Simulation summary

DFT (r2SCAN) predicts that CaMgPd2Al2 (space group P-3m1) has a density of 4.735 g/cm³, a mean distance to the nearest neighbour of 2.724 Å, a lattice constant a of 4.403 Å, a lattice constant c of 6.917 Å and a mean distance from the Al site to its 10 nearest neighbours of 2.880 Å.
DFT (r2SCAN) gives ordered Ta0.5Nb0.5Mn (space group P4/mmm, no. 123) a density of 11.25 g/cm³, a mean distance to the nearest neighbour of 2.639 Å, a lattice constant a of 3.048 Å, a lattice constant c of 6.095 Å and a mean distance from the Ta site to its 8 nearest neighbours of 2.638 Å.
DFT (r2SCAN) gives the zinc cadmium tin oxide ZnCdSn3O8 (space group Cm, no. 8) a density of 6.490 g/cm³, a mean distance to the nearest neighbour of 2.049 Å, a lattice constant a of 10.27 Å, a lattice constant b of 6.234 Å, a lattice constant c of 5.412 Å and a β of the conventional cell of 102.0 °.
DFT (r2SCAN) gives the Ca-In-Al compound Ca3In2Al (space group P4/mmm, no. 123) a density of 3.814 g/cm³, a mean distance to the nearest neighbour of 3.273 Å, a lattice constant a of 3.794 Å, a lattice constant c of 11.40 Å and a mean distance from the In site to its 14 nearest neighbours of 3.524 Å.
DFT (r2SCAN) predicts that chalcopyrite ZnSnN2 (space group I-42d) has a density of 6.513 g/cm³, a mean distance to the nearest neighbour of 2.059 Å, a lattice constant a of 4.751 Å, a lattice constant c of 9.584 Å and a mean distance from the Sn site to its 4 nearest neighbours of 2.072 Å.
DFT (r2SCAN) predicts that the Cu-Rh-Al compound Cu3RhAl4 (space group Im-3m, no. 229) has a density of 6.414 g/cm³, a mean distance to the nearest neighbour of 2.565 Å, a lattice constant a of 5.924 Å, a mean distance from Rh to its 8 nearest neighbours of 2.565 Å and a mean distance from Cu to its 8 nearest neighbours of 2.565 Å.
hybrid DFT (HSE06) predicts that the silver manganese gallium telluride AgMn2GaTe4 (space group I-42m, no. 121) has a density of 5.237 g/cm³, a mean distance to the nearest neighbour of 2.689 Å, a lattice constant a of 6.385 Å, a lattice constant c of 12.41 Å and a mean distance from the Ga site to its 4 nearest neighbours of 2.637 Å.
DFT (r2SCAN) gives Al2O7Si2 (space group C2/m, no. 12) a density of 3.436 g/cm³, a mean distance to the nearest neighbour of 1.665 Å, a lattice constant a of 5.989 Å, a lattice constant b of 7.973 Å, a lattice constant c of 4.630 Å and a β of the conventional cell of 103.8 °. Experiment gives Al2O7Si2 (metakaolinite) a density of 2.6 g/cm³ (298 K).
DFT (r2SCAN) predicts that the Mg-Ru-Al compound MgRuAl (space group Pmmm, no. 47) has a density of 4.618 g/cm³, a mean distance to the nearest neighbour of 2.577 Å, a lattice constant a of 2.898 Å, a lattice constant b of 4.061 Å, a lattice constant c of 4.655 Å and a mean distance from the Al site to its 4 nearest neighbours of 2.494 Å.
DFT (r2SCAN) predicts that rutile TiO2 (space group P42/mnm) has a density of 4.250 g/cm³, a mean distance to the nearest neighbour of 1.948 Å, a lattice constant a of 4.597 Å, a lattice constant c of 2.954 Å and a mean distance from the Ti site to its 6 nearest neighbours of 1.959 Å. Experiment gives TiO2 (P42/mnm) a density of 4.25 g/cm³ (rutile, synthetic) and a = 4.584, c = 2.953 Å (rutile).
DFT (r2SCAN) predicts that the calcium cadmium vanadium oxide CaCdVO4 (space group Cm, no. 8) has a density of 4.655 g/cm³, a mean distance to the nearest neighbour of 1.995 Å, a lattice constant a of 12.15 Å, a lattice constant b of 3.222 Å, a lattice constant c of 5.327 Å and a β of the conventional cell of 113.8 °.
DFT (r2SCAN) gives the vanadium niobium silicide V4NbSi4 (space group I4/m, no. 87) a density of 5.346 g/cm³, a mean distance to the nearest neighbour of 2.401 Å, a lattice constant a of 7.315 Å, a lattice constant c of 4.748 Å and a mean distance from the Si site to its 6 nearest neighbours of 2.518 Å.
DFT (r2SCAN) gives NSc2Si2Y2 (space group I4/mmm, no. 139) a density of 4.059 g/cm³, a mean distance to the nearest neighbour of 2.477 Å, a lattice constant a of 4.283 Å, a lattice constant c of 15.07 Å and a mean distance from the Si site to its 9 nearest neighbours of 3.003 Å.
DFT (r2SCAN) predicts that the Ta-Au compound TaAu2 (space group I4/mmm, no. 139) has a density of 18.41 g/cm³, a mean distance to the nearest neighbour of 2.824 Å, a lattice constant a of 3.414 Å, a lattice constant c of 8.899 Å and a mean distance from the Ta site to its 10 nearest neighbours of 2.864 Å.
DFT (r2SCAN) predicts that the cadmium mercury zinc telluride Cd5HgZn2Te8 (space group P3m1, no. 156) has a density of 5.909 g/cm³, a mean distance to the nearest neighbour of 2.774 Å, a lattice constant a of 4.547 Å, a lattice constant c of 30.04 Å and a mean distance from the Te site to its 4 nearest neighbours of 2.797 Å.
DFT (r2SCAN) predicts that the zirconium molybdenum silicide Zr3MoSi2 (space group Fmm2, no. 42) has a density of 6.607 g/cm³, a mean distance to the nearest neighbour of 2.692 Å, a lattice constant a of 5.236 Å, a lattice constant b of 8.868 Å, a lattice constant c of 9.220 Å and a mean distance from the Zr site to its 15 nearest neighbours of 3.128 Å.
DFT (r2SCAN) gives La3YB4S12 (space group Pm) a density of 3.289 g/cm³, a mean distance to the nearest neighbour of 2.073 Å, a lattice constant a of 6.098 Å, a lattice constant b of 10.04 Å, a lattice constant c of 7.696 Å and a β of the conventional cell of 90.25 °.
DFT (PBEsol) gives the niobium zinc tin carbide Nb4ZnSnC2 (space group P-6m2, no. 187) a density of 8.091 g/cm³, a mean distance to the nearest neighbour of 2.351 Å, a lattice constant a of 3.169 Å, a lattice constant c of 13.68 Å and a mean distance from the Sn site to its 12 nearest neighbours of 3.064 Å.
DFT (r2SCAN) predicts that As2BeMgP2PbSn (space group P1, no. 1) has a density of 4.909 g/cm³, a mean distance to the nearest neighbour of 2.358 Å, a lattice constant a of 5.766 Å, a lattice constant b of 5.769 Å, a lattice constant c of 7.069 Å and a mean distance from Sn to its 4 nearest neighbours of 2.568 Å.
DFT (PBEsol) predicts that NaNbN2 (space group R-3m) has a density of 5.077 g/cm³, a mean distance to the nearest neighbour of 2.197 Å, a lattice constant a of 3.108 Å, a lattice constant c of 16.89 Å and a mean distance from the Nb site to its 6 nearest neighbours of 2.099 Å. Experimentally, it has a = 3.144, c = 16.942 Å (single crystal, single-crystal diffraction).
DFT (r2SCAN) gives the Pt-Cd-Cu compound Pt3Cd2Cu (space group P-3m1, no. 164) a density of 15.20 g/cm³, a mean distance to the nearest neighbour of 2.732 Å, a lattice constant a of 2.878 Å and a mean distance from the Cd site to its 12 nearest neighbours of 2.866 Å.
DFT (r2SCAN) predicts that B2GeMo4Sn (space group P-6m2, no. 187) has a density of 8.677 g/cm³, a mean distance to the nearest neighbour of 2.326 Å, a lattice constant a of 3.217 Å, a lattice constant c of 12.74 Å and a mean distance from the Mo site to its 3 nearest neighbours of 2.189 Å.
DFT (r2SCAN) predicts that Cd3MgSSe3 (space group R3m, no. 160) has a density of 4.801 g/cm³, a mean distance to the nearest neighbour of 2.545 Å, a lattice constant a of 8.515 Å, a lattice constant c of 10.42 Å, a mean distance from S to its 4 nearest neighbours of 2.542 Å and a mean distance from Se to its 4 nearest neighbours of 2.629 Å.
DFT (r2SCAN) gives B5N2P2As (space group Imm2) a density of 3.811 g/cm³, a mean distance to the nearest neighbour of 1.813 Å, a lattice constant a of 3.003 Å, a lattice constant b of 3.012 Å, a lattice constant c of 21.09 Å and a mean distance from the B site to its first shell of neighbours of 1.828 Å.
DFT (r2SCAN) gives the V-Ir compound V3Ir (space group Fm-3m, no. 225) a density of 10.79 g/cm³, a mean distance to the nearest neighbour of 2.584 Å, a lattice constant a of 5.967 Å and a mean distance from the Ir site to its 8 nearest neighbours of 2.584 Å.
r2SCAN+D3(BJ) gives Hf4S6Se4Sn (space group P3m1, no. 156) a density of 6.273 g/cm³, a mean distance to the nearest neighbour of 2.582 Å, a lattice constant a of 3.687 Å, a lattice constant c of 30.14 Å and a mean distance from the Sn site to its 6 nearest neighbours of 2.626 Å.
hybrid DFT (HSE06) gives Cd4Hg2S3Se3 (space group P3m1, no. 156) a density of 5.989 g/cm³, a mean distance to the nearest neighbour of 2.585 Å, a lattice constant a of 4.262 Å, a lattice constant c of 20.87 Å and a mean distance from the Cd site to its 4 nearest neighbours of 2.611 Å.
DFT (r2SCAN) predicts that F2INa (space group P6_3/mmc, no. 194) has a density of 3.742 g/cm³, a mean distance to the nearest neighbour of 2.215 Å, a lattice constant a of 4.002 Å, a lattice constant c of 12.02 Å and a mean distance from the I site to its 2 nearest neighbours of 2.130 Å.
DFT (r2SCAN) predicts that the Mo-Ru compound MoRu (space group P2_1/m, no. 11) has a density of 11.14 g/cm³, a mean distance to the nearest neighbour of 2.662 Å, a lattice constant a of 2.784 Å, a lattice constant b of 3.778 Å, a lattice constant c of 5.587 Å and a β of the conventional cell of 90.01 °.
DFT (r2SCAN) gives the gallium aluminum arsenide GaAl2As3 (space group C222_1, no. 20) a density of 4.223 g/cm³, a mean distance to the nearest neighbour of 2.456 Å, a lattice constant a of 5.672 Å, a lattice constant b of 17.02 Å, a lattice constant c of 5.676 Å and a mean distance from the As site to its 4 nearest neighbours of 2.457 Å.
DFT (r2SCAN) predicts that the Ag-Al compound AgAl3 (space group Pmmm, no. 47) has a density of 4.787 g/cm³, a mean distance to the nearest neighbour of 2.814 Å, a lattice constant a of 2.814 Å, a lattice constant b of 4.033 Å, a lattice constant c of 5.772 Å and a mean distance from the Ag site to its 12 nearest neighbours of 2.862 Å.
rVV10 predicts that ZrTe2 (space group P63mc) has a density of 6.008 g/cm³, a mean distance to the nearest neighbour of 2.936 Å, a lattice constant a of 4.014 Å, a lattice constant c of 13.72 Å and a mean distance from the Zr site to its 6 nearest neighbours of 2.938 Å. Experimentally, ZrTe2 (P-3m1) has a density of 6.38 g/cm³.